DFT results

## monoclinic ordered CdSb<sub>0.5</sub>As<sub>0.5</sub> [P2<sub>1</sub>/c]
HSE results
computed band gap: 0.2 eV

## MoBSe3 [P-3m1]
r²SCAN+rVV10 results
computed band gap: 1.1 eV

## tetragonal SrBaF [P4/nmm]
r²SCAN results
computed band gap: 0.0 eV

## ZrFeRuSn [F-43m]
r²SCAN+rVV10 results
computed band gap: 0.1 eV

## rhombohedral Al<sub>2</sub>ZnMnSb<sub>2</sub>Te<sub>2</sub> [R3m]
HSE results
computed band gap: 1.9 eV

## monoclinic NbAlSr<sub>4</sub>O<sub>8</sub> [P2<sub>1</sub>/c]
HSE results
computed band gap: 4.6 eV

## NaGe3P3 [Pmc21]
HSE results
computed band gap: 2.0 eV
observed: band gap = 2.06 eV (powder, diffuse reflectance)

## orthorhombic HgKCsGe [Ama2]
DD-r²SCANH with spin-orbit coupling results
computed band gap: 0.8 eV

## HfSb2O4S [P4/mmm]
r²SCAN+rVV10 results
computed band gap: 0.1 eV

## monoclinic BiZn(OH)Te<sub>2</sub>·5H<sub>2</sub>O [Cm]
optB86b-vdW results
computed band gap: 1.1 eV

## tetragonal PtPdK<sub>2</sub>Cs<sub>2</sub>C<sub>4</sub> [P4<sub>1</sub>2<sub>1</sub>2]
HSE results
computed band gap: 2.1 eV

## ZnMnSnN3 [C222]
HSE results
computed band gap: 1.6 eV